Cs2KTbCl6 (Fm-3m): theory against experiment

### Lattice constant a
| source | value | notes |
|---|---|---|
| expt. | 11.16 Å | elpasolite (cubic K2NaAlF6 type), powder X-ray diffraction |
| expt. | 11.129 Å | powder X-ray diffraction |
| PBEsol | 11.11 Å | calculated |